DFT results

Formula & Symmetry & System & Method & Result & lab value \\
\hline
NiAs-type CrTe & P63/mmc, No. 194 & - & GGA-PBEsol & a-axis lattice constant 4.042 Å; length of lattice vector c 5.949 Å & a = 3.981, c = 6.211 Å (NiAs type) \\
Ta3NbC4 & Cmmm, No. 65 & - & GGA-PBE & a-axis lattice constant 6.337 Å; cell length b 8.959 Å; length of lattice vector c 3.167 Å & - \\
SrCaO2 & R-3m & As substituting for O, 1 in 14 & r²SCAN & a-axis lattice constant 3.613 Å; length of lattice vector c 17.52 Å; average distance from the impurity site to the 6 nearest atoms 2.800 Å; change in average atomic volume 6.218 % & - \\
InGa3Se4 & P3m1, No. 156 & under -1% of biaxial strain in the (0001) plane & PBE+D3(BJ) & a-axis lattice constant 3.795 Å; length of lattice vector c 16.16 Å & - \\
Bi3SbSe3Te3 & P1, No. 1 & lead substituting for bismuth (Pb_Bi) (site 1 of 3), 1 in 9 & r2SCAN+D3(BJ) & a-axis lattice constant 4.239 Å; cell length b 7.358 Å; length of lattice vector c 10.34 Å; average distance from the impurity site to the 6 nearest atoms 3.131 Å; change in average atomic volume -0.816 % & - \\
orthorhombic OsB2 & - & manganese substituting for osmium (Mn_Os), 1 in 8 & GGA-PBEsol & a-axis lattice constant 2.857 Å; cell length b 4.637 Å; length of lattice vector c 4.036 Å; average distance from the impurity site to the 8 nearest atoms 2.136 Å; change in average atomic volume -2.051 % & - \\
MoReS4 & Pmmn, No. 59 & - & PBE+D3(BJ) & a-axis lattice constant 3.113 Å; cell length b 12.06 Å; length of lattice vector c 5.447 Å; ρ 6.666 g/cm³; average nearest-neighbour interatomic distance 2.385 Å; average layer-to-layer distance 6.029 Å & - \\
BaSrTi2O6 & Amm2, No. 38 & - & GGA-PBEsol & a-axis lattice constant 7.856 Å; cell length b 5.594 Å; length of lattice vector c 5.606 Å & - \\
B2 MgAu & Pm-3m, No. 221 & - & GGA-PBEsol & a-axis lattice constant 3.261 Å; ρ 10.60 g/cm³; average nearest-neighbour interatomic distance 2.824 Å; shortest nearest-neighbor distance 2.824 Å & a = 3.26 Å (CsCl type) \\
TaVP2 & Imm2 & - & GGA-PBE & a-axis lattice constant 3.229 Å; cell length b 3.289 Å; length of lattice vector c 11.04 Å; ρ 8.326 g/cm³; average nearest-neighbour interatomic distance 2.442 Å; shortest nearest-neighbor distance 2.402 Å & - \\
MgO & Fm-3m & Sb substituting for Mg, 1 in 27 & GGA-PBE & a-axis lattice constant 4.304 Å; average distance from the impurity site to the 6 nearest atoms 2.305 Å; change in average atomic volume 4.113 % & - \\
NbWO4 & - & (010) film, about 11 Å thick ({110} on the underlying tetragonal axes) & GGA-PBE & a-axis lattice constant 2.798 Å; cell length b 7.037 Å; average nearest-neighbour interatomic distance 1.976 Å; out-of-plane distance between the outermost atoms 10.00 Å & - \\
Pb4SSe3 & R-3m, No. 166 & antimony substituting for selenium (Sb_Se) (site 1 of 2), 1 in 12 & GGA-PBEsol & a-axis lattice constant 4.274 Å; length of lattice vector c 42.10 Å; average distance from the impurity site to the 6 nearest atoms 3.066 Å; change in average atomic volume 0.152 % & - \\
MgZnO2 & P3m1, No. 156 & aluminum substituting for zinc (Al_Zn) (site 2 of 2), 1 in 8 & GGA-PBEsol & a-axis lattice constant 3.262 Å; length of lattice vector c 10.31 Å; average distance from the impurity site to the 4 nearest atoms 1.816 Å; change in average atomic volume 0.055 % & - \\
InBr & Cmcm, No. 63 & - & GGA-PBE & a-axis lattice constant 4.627 Å; cell length b 12.68 Å; length of lattice vector c 4.668 Å & a = 4.46, b = 12.39, c = 4.73 Å (diffraction, on the paper's own axes) \\
CoCdAs & P4/nmm, No. 129 & - & GGA-PBEsol & a-axis lattice constant 4.016 Å; length of lattice vector c 5.980 Å & - \\
AuSn2In2 & C2, No. 5 & - & r²SCAN & a-axis lattice constant 6.533 Å; cell length b 11.97 Å; length of lattice vector c 6.420 Å & - \\
Sc2CS & P3m1, No. 156 & - & GGA-PBEsol & a-axis lattice constant 3.762 Å; length of lattice vector c 6.323 Å; ρ 2.872 g/cm³; average nearest-neighbour interatomic distance 2.192 Å; shortest nearest-neighbor distance 2.039 Å & - \\
Ti2AgCu & P4mm, No. 99 & - & GGA-PBEsol & a-axis lattice constant 3.153 Å; length of lattice vector c 6.069 Å; ρ 7.353 g/cm³; average nearest-neighbour interatomic distance 2.658 Å; shortest nearest-neighbor distance 2.606 Å & - \\
Hf2GaSb3 & P-4m2, No. 115 & - & r²SCAN & a-axis lattice constant 3.906 Å; length of lattice vector c 8.675 Å & a = 3.898, c = 8.627 Å (X-ray powder diffraction) \\
MgTiCo6C2 & P4/mmm, No. 123 & - & GGA-PBEsol & a-axis lattice constant 3.710 Å; length of lattice vector c 7.456 Å & - \\
Ge7Si3 & Cm, No. 8 & bismuth substituting for silicon (Bi_Si) (site 2 of 3), 1 in 9 & GGA-PBEsol & a-axis lattice constant 6.974 Å; cell length b 4.014 Å; length of lattice vector c 16.39 Å; average distance from the impurity site to the 4 nearest atoms 2.706 Å; change in average atomic volume 3.121 % & - \\
GeSi3 & Cm & - & GGA-PBEsol & a-axis lattice constant 20.16 Å; cell length b 3.880 Å; length of lattice vector c 6.720 Å & - \\
TiWN & Cm, No. 8 & zirconium substituting for titanium (Zr_Ti) (site 1 of 2), 16.7% Zr & DFT-LDA & a-axis lattice constant 5.113 Å; cell length b 8.838 Å; length of lattice vector c 4.758 Å; average distance from the impurity site to the 3 nearest atoms 2.169 Å; change in average atomic volume 2.432 % & - \\
V3Mn3Ga2N2 & P-4m2, No. 115 & - & GGA-PBE & a-axis lattice constant 3.877 Å; length of lattice vector c 7.727 Å & - \\
InGaN2 & P3m1 & - & GGA-PBEsol & a-axis lattice constant 3.350 Å; length of lattice vector c 5.492 Å; ρ 6.610 g/cm³; average nearest-neighbour interatomic distance 1.993 Å; mean separation ⟨d⟩ between indium and its 4 closest neighbors 2.115 Å & - \\
CrPS4 & C2/m & - & rev-vdW-DF2 & a-axis lattice constant 10.89 Å; cell length b 7.221 Å; length of lattice vector c 6.071 Å; ρ 2.941 g/cm³; average nearest-neighbour interatomic distance 2.116 Å; interaxial angle β in the conventional cell 92.17 ° & a = 10.857, b = 7.248, c = 6.142 Å (powder X-ray diffraction, on the paper's own axes); CrPS4 (C2): density = 2.88 g/cm³ (directly measured density) \\
TiNiGe2 & - & (110) film, about 10 Å thick (on the ordered crystal's own axes) & GGA-PBE & a-axis lattice constant 5.201 Å; cell length b 7.085 Å; average nearest-neighbour interatomic distance 2.446 Å; out-of-plane distance between the outermost atoms 8.022 Å & - \\
InN & - & (10-10) film, about 12 Å thick & GGA-PBEsol & a-axis lattice constant 3.539 Å; cell length b 5.716 Å; average nearest-neighbour interatomic distance 2.110 Å; out-of-plane distance between the outermost atoms 10.25 Å & - \\
ScAlCO & R-3m & P substituting for C, 1 in 8 & r²SCAN & a-axis lattice constant 3.325 Å; length of lattice vector c 30.07 Å; average distance from the impurity site to the 3 nearest atoms 2.256 Å; change in average atomic volume 3.004 % & - \\
MoGeSi & I4mm, No. 107 & manganese substituting for molybdenum (Mn_Mo), 1 in 9 & GGA-PBEsol & a-axis lattice constant 3.232 Å; length of lattice vector c 7.983 Å; average distance from the impurity site to the 10 nearest atoms 2.618 Å; change in average atomic volume -1.112 % & - \\
Ga2TeSe & P-3m1, No. 164 & - & PBE+D3(BJ) & a-axis lattice constant 3.935 Å; length of lattice vector c 16.28 Å & - \\